GGA-PBE run on zinc-blende AlAs, -3% equibiaxial strain in (001) finished: static dielectric constant = 11.4; vs expt.: unstrained AlAs (zincblende, F-43m): static permittivity 10.1 (300 K)
GGA-PBEsol run on InTe, sheet finished: ionization energy = 5.47 eV
HSE06@PBE run on AlAgSeTe in Cc, #9, -2.4% equibiaxial strain in (001) finished: calculated smallest direct gap = 1.970 eV
GGA-PBEsol run on AgYOSe in R3m, #160 finished: density = 6.687 g/cm³, mean distance to the nearest neighbour = 2.440 Å, lattice constant a = 3.802 Å, lattice constant c = 17.36 Å, mean distance from the Se site to its 3 nearest neighbours = 2.607 Å
GGA-PBE run on In2Si2O7 in Fd-3m, #227, P = 6 GPa finished: hole mass (harmonic mean over directions) = 1.569 m_e
r2SCAN+D3(BJ) run on ordered WS0.75Se1.25 in P3m1, #156, +2.25% axial strain in the [0001] direction finished: mean electron effective mass = 0.41 m_e
GGA-PBEsol run on WNbTe4, 2D sheet, uniaxial strain ε_yy = +1.5%, y in-plane and ⊥ shortest lattice vector finished: density of states within about 0.2 eV of the Fermi level = 0.687 states/eV per atom, energy relative to the unstrained cell = 1.760 meV/atom, uniaxial stress, positive in tension = 1.113 N/m
B3PW91 run on wurtzite AlP finished: calculated band gap = 3.30 eV; vs expt.: AlP (phase not stated): band gap 2.45 eV (approximate)
rSCAN run on ordered Ga0.5Al0.5P0.75As0.25 in Pm, #6 finished: volume = 21.1 Å³/atom
r²SCAN run on ordered Zr0.75Ti0.25Si in Pm, #6, -3% axial strain in the [010] direction finished: longest distance from Si to its first shell of neighbours = 2.992 Å, mean transverse strain = 0.903 %
optB86b-vdW run on Co12TaTi3 in R-3m, #166, +2.4% equibiaxial strain in (0001) finished: density of states within about 0.4 eV of the Fermi level = 1.262 states/eV per atom
MACE-MPA-0 (machine-learned potential) run on NiGeS2 in P-3m1 finished: formation energy = -0.13 eV/atom
GGA-PBEsol run on ordered Ba0.5Sr0.5TiO3 in I4mm, #107, shear strain of +4.5% between the [001] and [100] directions finished: mean electron effective mass = 0.80 m_e
GGA-PBE run on ordered Ba0.5Sr0.5Mg2As2 in P-3m1, #164 (remark: without LO-TO splitting) finished: highest zone-center phonon frequency = 287 cm-1
PW91 run on NbHfO4 in Cmmm, at 8 GPa finished: calculated band gap = 0.00 eV
WC run on Na6PBi in P-6m2, #187 (remark: without LO-TO splitting) finished: highest zone-center phonon frequency = 216 cm-1
r2SCAN+rVV10 run on SnCoMn2 in F-43m, #216 finished: density of states within about 0.2 eV of the Fermi level = 0.321 states/eV per atom, mean Fermi velocity = 5.693 10⁵ m/s, spin polarisation near the Fermi level = 1.31 %, largest spin moment on one atom = 3.804 μB
GGA-PBE run on HfTi3CAs3 in R3m, #160 finished: formation energy = -0.75 eV/atom
GGA-PBE run on Ni6FeMn in P4/mmm, #123, -0.8% equibiaxial strain in (001) finished: density of states within about 0.2 eV of the Fermi level = 0.718 states/eV per atom, spin polarisation near the Fermi level = -42.87 %, largest spin moment on one atom = 3.330 μB, energy relative to the unstrained cell = 1.202 meV/atom, mean in-plane stress, positive in tension = -2.172 GPa
GGA-PBEsol run on PdTe2 in P-3m1 finished: volume = 23.9 Å³/atom; vs expt.: volume 23.90 Å³/atom (113 K, diffraction)
r²SCAN run on WMoN in P2/m, +4.5% shear strain between [010] and [100] finished: mean distance to the nearest neighbour = 2.146 Å, shortest distance from W to its first shell of neighbours = 2.138 Å, longest distance from W to its first shell of neighbours = 2.159 Å
GGA-PBE run on WZr in Cmmm, #65 finished: density = 12.26 g/cm³, mean distance to the nearest neighbour = 2.886 Å, lattice constant a = 3.315 Å, lattice constant b = 4.756 Å, lattice constant c = 4.726 Å, mean distance from the Zr site to its 8 nearest neighbours = 2.892 Å
RPBE run on WZ InAs finished: lowest optical phonon at the zone centre (negative if imaginary) = 42.25 cm⁻¹
r²SCAN run on AlYO3 in I4/mcm, #140 (remark: without LO-TO splitting) finished: highest zone-center phonon frequency = 804 cm-1